| Formula | Space group | Case | Method | Remark | Atomic volume [Å³/atom] | observed |
|---|---|---|---|---|---|---|
| orthorhombic Au5W | Cmmm | - | PBEsol | - | 16.8 | - |
| 10H-SiC | P3m1 | at 12 GPa | optB86b-vdW | - | 9.9 | SiC (P3m1) at ambient pressure: volume 10.34 Å³/atom (diffraction) |
| rhombohedral ScTlF6 | R-3 | - | PBEsol | doubtful: two programs disagree under PBEsol | 16.3 | - |
| tetragonal V5TiSb2 | P-4m2 | - | HSE06 | - | 15.0 | - |
| orthorhombic AlBNP | Pmm2 | -1% biaxial strain in the (010) plane | r²SCAN-L | - | 11.0 | - |
| Hg2TeSe | P-4m2 | - | PET-OMat-S (machine-learned potential) | - | 33.9 | - |
| trigonal NiO | P3m1 | - | rigid-ion Morse (force field) | - | 11.9 | NiO (Fm-3m): volume 9.08 Å³/atom (diffraction) |
| monoclinic AgSbO3 | C2/m | - | HISS+SOC | - | 14.0 | AgSbO3 (Fd-3m): volume 13.44 Å³/atom (298 K, diffraction) |